crystal  symmetry  system  method  remark  result  experimental value
Mg4Te3S  Cm  -  HSE06  -  shortest distance from Te to its first shell of neighbours 2.742 Å; longest distance from Te to its first shell of neighbours 2.829 Å  -
Zn2AsBr  I-42d  -  TASK  -  electron effective mass 0.19 electron masses  -
GeSi3  I-42d  +3% [100] uniaxial strain  LC-ωPBE  -  volume 20.3 Å³ per atom  -
Na2TlPSe4  I-42m  -  PBEsol  without LO-TO splitting  highest zone-center phonon 411 cm⁻¹  -
chalcopyrite ZnSnAs2  I-42d  -  HSE06  -  volume 25.5 Å³ per atom  volume 25.04 Å³/atom (diffraction)
Hf3ZrN2S2  P3m1  -  r²SCAN  -  volume 14.5 Å³ per atom  -
Cu2ZnSnS2Te2  Fmm2  -  HSE06  -  volume 24.3 Å³ per atom  -
InBiS2  P2/c  -  LDA  -  density of states within about 0.2 eV of the Fermi level 0.135 states/eV per atom  -
Sc3In2GaN6  P3m1  +1.12% shear strain between [1-100] and [0001]  PET-OMat-S (machine-learned potential)  -  energy relative to the unstrained cell 0.315 meV/atom; shear stress 0.597 GPa  -
MnFe2Si  Fm-3m  -1.6% biaxial strain in the (110) plane  WC  -  magnetic moment 0.75 μB per atom  unstrained MnFe2Si (Fm-3m): saturation moment per atom 0.575 μB (saturation magnetization)
BeZnGeTe4  I-4  -  PET-MAD-S 1.6 (machine-learned potential)  -  shear modulus (Hill average) 24.84 GPa; Young's modulus (Hill average) 60.69 GPa; elastic constant C11 57.04 GPa; elastic constant C12 24.02 GPa; elastic constant C13 26.37 GPa; elastic constant C33 59.79 GPa  -
wurtzite CdTe  P63mc  +0.5% uniaxial strain along [0001]  sX-LDA  -  computed band gap 1.34 eV  CdTe (P63mc): band gap 1.47 eV (film, UV-Vis absorption)
SrMn2Sn2  I4/mmm  -  SCAN+rVV10  -  magnetic moment 0.00 μB per atom  -
RuLiO3  Pmmm  -  BEEF-vdW  -  volume 11.7 Å³ per atom  -
Re2CoSn3  Cmmm  -  r²SCAN  -  density 11.35 g/cm³; mean distance to the nearest neighbour 2.659 Å; lattice constant a 5.282 Å; lattice constant b 9.730 Å; lattice constant c 4.485 Å; mean distance from the Re site to its 10 nearest neighbours 2.742 Å  -
Cs2TlGaCl6  Fm-3m  -  HSE06  -  computed band gap 3.40 eV  -
In3AlP2Sb2  Cm  -  PBEsol  without LO-TO splitting  highest zone-center phonon 341 cm⁻¹  -
SnCd2SSe2  P3m1  -  PBEsol  without LO-TO splitting  highest zone-center phonon 206 cm⁻¹  -
YInS3  R3c  -  SevenNet-0 (machine-learned potential)  -  shear modulus (Hill average) 17.94 GPa; Young's modulus (Hill average) 49.55 GPa; elastic constant C11 98.37 GPa; elastic constant C12 63.45 GPa; elastic constant C13 53.58 GPa; elastic constant C33 90.33 GPa  -
Ta2Nb3TiC6  P3m1  -  HSE06  doubtful: it includes the strain energy of another functional's geometry  formation energy -0.78 eV per atom  -
scandium orthoniobate (ScNbO4)  Pnc2  -  r²SCAN  without LO-TO splitting  highest zone-center phonon 844 cm⁻¹  -
Cd7S4Se3  R3m  -  PBEsol  without LO-TO splitting  highest zone-center phonon 289 cm⁻¹  -
La4Ru4Si3Ge  I4mm  at 1 GPa  r²SCAN  without LO-TO splitting  highest zone-center phonon 356 cm⁻¹  -
chalcopyrite copper indium selenide  -  +0.8% [110] uniaxial strain  HSE06  -  computed band gap 0.76 eV  unstrained CuInSe2 (chalcopyrite, I-42d): band gap 1.04 eV (single crystal, 300 K, spectroscopic ellipsometry)